Simulation summary

r2SCAN+rVV10 gives a two-dimensional crystal of rhombohedral tungsten disulphide (4 layers) (remark: doubtful) an ionization energy of 5.08 eV. Experimentally, WS2 (R3m) has an ionisation energy of 5.74 eV (film, 1 layer).

rev-vdW-DF2 gives a sheet of AlSe (C2/m) (1 layer) an ionization energy of 5.35 eV.

HSE06@PBE gives the (100) surface plane of Ta2O5 (tantalum(V) oxide) (Pmmn) (3.8 Å film) an ionization energy of 7.93 eV.

PBEsol gives a slab model of the (100) surface of ordered Ga0.5Al0.5N (about 10 Å thick ({11-20} on the underlying hexagonal axes), with Sc for the outermost Al) an ionization energy of 4.32 eV.

PBEsol predicts that the (010) surface plane of Cu2KRbO4 (Amm2) (9.4 Å film) has an ionization energy of 3.59 eV.

PBE+D3 predicts that the (11-20) surface plane of SnGe5 (P3m1) (8.4 Å film, hydrogen-capped) has an ionization energy of 4.56 eV.

PBE gives the (11-20) surface plane of Al2InYN4 (R3m) (6.3 Å film) an ionization energy of 4.08 eV.

PBEsol predicts that a slab model of the (010) surface of ZrO2 (zirconium oxide) (about 8 Å thick, with Hf for the outermost Zr) has an ionization energy of 3.88 eV.

HSE03 gives a two-dimensional crystal of Hf2N2ClBr (R3m) (3 layers) (remark: doubtful) an ionization energy of 6.29 eV.

optB86b-vdW predicts that a two-dimensional crystal of α-stannous oxide (P4/nmm) (2 layers) has an ionization energy of 4.70 eV. In the lab, SnO (P4/nmm) shows an ionisation energy of 4.65 eV (film, p-type, measured in air, photoelectron spectroscopy in air).

r²SCAN predicts that the (100) surface plane of Ag3CsS2 (C2/m) (7.3 Å film) has an ionization energy of 4.13 eV.

r2SCAN+D3(BJ) gives a two-dimensional crystal of Pt2Sn2S7Se (Cm) (2 layers) (remark: doubtful) an ionization energy of 6.59 eV.

PBE gives the (100) surface plane of TiS2 (titanium(IV) sulfide) (Pca21) (12.2 Å film) an ionization energy of 4.69 eV.

HSEsol gives the (11-20) surface plane of alpha-germanium monotelluride (R3m) (22.9 Å film) an ionization energy of 4.90 eV.

PBE gives a two-dimensional crystal of PtSnS4 (C2/m) (2 layers) an ionization energy of 6.17 eV.

PBE predicts that the (100) surface of In2GaP3 (I-4m2) (6.1 Å film) has an ionization energy of 5.18 eV.

HSE06 gives the (001) surface plane of rock-salt lead(II) telluride (Fm-3m) (19.3 Å film) an ionization energy of 4.88 eV. Experiment gives PbTe (Fm-3m) an ionisation energy of 4.9 eV (photoemission threshold).

LDA gives the (110) surface plane of rock-salt potassium fluoride (3.8 Å film) an ionization energy of 6.15 eV. When KF (Fm-3m) is measured, the ionisation energy is 10.44 eV (photoelectric threshold).

r2SCAN+D3(BJ)-ATM predicts that the (100) surface plane of HfO2 (hafnium dioxide) (P42/nmc) (9.0 Å film) has an ionization energy of 5.31 eV.

PBEsol gives the (11-20) surface plane of NaYF4 (sodium yttrium fluoride) (R-3m) (5.9 Å film) an ionization energy of 8.02 eV.

HSE06 predicts that the (001) surface plane of LiGaO2 (lithium gallium oxide) (I41/amd) (8.5 Å film) has an ionization energy of 6.73 eV.

HSE06@PBE gives a two-dimensional crystal of MoSSe (Cm) (1 layer) an ionization energy of 5.68 eV.

PBEsol predicts that the (110) surface plane of B3 titanium monocarbide (8.3 Å film) has an ionization energy of 3.46 eV.

HSE06 gives a slab model of the (11-20) surface of ordered Cd0.5Hg0.5S (about 8 Å thick, with Se for the outermost S) an ionization energy of 6.32 eV.

PBE gives the (0001) surface of beta-Sn3N4 (P63/m) (8.6 Å film) an ionization energy of 5.72 eV. In the lab, Sn3N4 (Fd-3m) shows an ionisation energy of 5.9 eV (film).

HSE06@PBE gives a two-dimensional crystal of PtHfS4 (P2/m) (1 layer) an ionization energy of 6.45 eV.

revPBE+D3(BJ) gives a (11-20) film of MgZnSe2 (about 10 Å thick, with O for the outermost Se) an ionization energy of 5.23 eV.

PBE predicts that the (11-20) surface plane of NaLuS2 (sodium lutetium sulfide) (R-3m) (3.9 Å film) has an ionization energy of 5.48 eV.

PBE predicts that the (11-20) surface plane of ordered MgTe0.25Se0.75 (R3m) (6.5 Å film) has an ionization energy of 5.67 eV.

PBE gives the (11-20) surface of Ga2NAs (P3m1) (3.6 Å film) an ionization energy of 5.26 eV.

HSE06@PBE predicts that a sheet of 2H-WTe2 (P63/mmc) (2 layers) has an ionization energy of 4.77 eV.

HSE06 gives a two-dimensional crystal of GeS (germanium monosulfide) an ionization energy of 5.38 eV.